Q: What does DFT-PBE give for Ti2SiGe (C2/m) (-1% biaxial strain in the (001) plane)?
A: The volume is 15.5 Å³/atom.

Q: What does DFT-PBEsol give for Ti₂SrPbO₆ (P4mm) (uniaxial strain ∥ [110]: -3%)?
A: The volume is 11.9 Å³/atom.

Task: estimate the PBE+D3 result for AlCl₃ (C2/m) ((001) biaxial strain, ε = +1.2%).
Answer: volume 23.1 Å³/atom
Experiment gives unstrained AlCl3 (C2/m) a volume of 22.09 Å³/atom (diffraction).

Q: What does DFT-r2SCAN give for B2 NiMn?
A: The volume is 12.4 Å³/atom.
As measured, NiMn (Pm-3m) has a volume of 13.23 Å³/atom (diffraction).

Task: estimate the Stillinger-Weber (force field) result for ordered ZnS₀.₈Se₀.₂ (I4̄m2) ((001) biaxial strain, ε = +2.4%).
Answer: volume 20.8 Å³/atom

Task: estimate the DFT-PBE result for In2AuSn (P-3m1).
Answer: volume 26.7 Å³/atom

Q: What does EAM (force field) give for CsCl-type MgPd?
A: The volume is 18.0 Å³/atom.
As measured, it has a volume of 15.78 Å³/atom (diffraction).

Task: estimate the PET-MAD-S 1.6 (machine-learned potential) result for BiHgCaF (P4/nmm) (remark: doubtful: it relaxed to a cell whose proportions differ from the given one's by over 8%).
Answer: volume 23.8 Å³/atom

Q: What does PET-MAD-S 1.6 (machine-learned potential) give for InPS2 (P-6m2)?
A: The volume is 20.4 Å³/atom.

Task: estimate the DFT-PBE result for PtBi4 (P4/nbm).
Answer: volume 28.8 Å³/atom

Task: estimate the DFT-PBE result for GeO2 (P63/mmc).
Answer: volume 22.0 Å³/atom
As measured, GeO2 (P42/mnm) has a volume of 9.26 Å³/atom (diffraction).

Task: estimate the DFT-PBE result for YF₃ (Pnma) ((001) biaxial strain, ε = +3%).
Answer: volume 12.7 Å³/atom
When unstrained YF3 (Pnma) is measured, the volume is 11.96 Å³/atom (diffraction).

Q: What does DFT-PBE give for half-Heusler NiHfSi (at 4 GPa)?
A: The volume is 15.7 Å³/atom.

Q: What does DFT-PBE give for rhombohedral NbLiO₃ (R3c)?
A: The volume is 10.9 Å³/atom.
Experimentally, it has a volume of 10.62 Å³/atom (293 K, diffraction).

Task: estimate the RPBE result for cubic CsO₄Cl.
Answer: volume 25.3 Å³/atom
Experiment gives it a volume of 21.01 Å³/atom (diffraction).

Q: What does SevenNet-0 (machine-learned potential) give for InY₃N₄ (R3̄m)?
A: The volume is 14.4 Å³/atom.

Q: What does DFT-PBE give for Si₃Ge₂Sn (P3m1) (uniaxial strain ∥ [0001]: -1%)?
A: The volume is 23.7 Å³/atom.

Q: What does DFT-PBEsol give for AlGaCu₂O₄ (Pnnm) ((001) biaxial strain, ε = -4.5%)?
A: The volume is 9.9 Å³/atom.

Task: estimate the CHGNet 0.3.0 (machine-learned potential) result for ZnSrBaO₃ (Imm2).
Answer: volume 16.8 Å³/atom

Task: estimate the DFT-r2SCAN result for InIrP (F4̄3m).
Answer: volume 18.6 Å³/atom

Task: estimate the PET-OMat-S (machine-learned potential) result for alpha-Si₃N₄ (P31c) ((0001) biaxial strain, ε = -3%).
Answer: volume 10.2 Å³/atom
As measured, unstrained Si3N4 (P31c) has a volume of 10.49 Å³/atom (diffraction).

Q: What does DFT-PBE give for BAlP2 (P-4m2)?
A: The volume is 16.1 Å³/atom.

Task: estimate the DFT-r2SCAN result for Al₃AsSb₂ (Imm2).
Answer: volume 27.2 Å³/atom

Task: estimate the DFT-PBEsol result for SnAu₂Tl₂S₄ (Ibam).
Answer: volume 24.6 Å³/atom

Task: estimate the MACE-MPA-0 (machine-learned potential) result for PbTaO3Se (Amm2).
Answer: volume 22.4 Å³/atom

Q: What does PET-OMAD-S+D3(BJ) (machine-learned potential) give for rock-salt MgTe ((001) biaxial strain, ε = +1%)?
A: The volume is 24.9 Å³/atom.
Measurements on unstrained MgTe (P63mc) find a volume of 32.42 Å³/atom (diffraction).

Q: What does PET-MAD-S 1.6 (machine-learned potential) give for TaInO₄ (Cmmm) ((100) biaxial strain, ε = -1%)?
A: The volume is 12.1 Å³/atom.
In the lab, unstrained TaInO4 (P2/c) shows a volume of 11.98 Å³/atom (diffraction).

Q: What does DFT-r2SCAN give for NaCl-type NaI?
A: The volume is 33.5 Å³/atom.
Experimentally, NaI (Fm-3m) has a volume of 33.90 Å³/atom (diffraction).

Q: What does GFN1-xTB (tight binding) give for Ru11Pt (Pmm2)?
A: The volume is 14.4 Å³/atom.

Task: estimate the DFT-PBEsol result for ZnTe (P63mc).
Answer: volume 27.7 Å³/atom
In the lab, ZnTe (F-43m) shows a volume of 28.08 Å³/atom (diffraction).

Task: estimate the PET-MAD-S 1.6 (machine-learned potential) result for Mg2Zn2Se3Te (Cm).
Answer: volume 26.0 Å³/atom

Q: What does PET-OMat-S (machine-learned potential) give for Ta3NiC4 (Immm)?
A: The volume is 10.4 Å³/atom.